DFT results

At the GFN1-xTB (tight binding) level, Ge1 Si4 Sn1 (I-4m2) (biaxially strained by +1.5% in the (001) plane) shows an energy relative to the unstrained cell of 3.260 meV/atom and a mean in-plane stress, positive in tension of 1.439 GPa. According to DFT-PBEsol, ilmenite-type MgGeO3 (R-3) (at 4 GPa) (remark: without LO-TO splitting) has a highest zone-center phonon of 706 cm⁻¹. Experimentally, MgGeO3 (R-3) at ambient pressure has a highest zone-centre phonon of 722 cm⁻¹ (powder, Raman and infrared spectroscopy).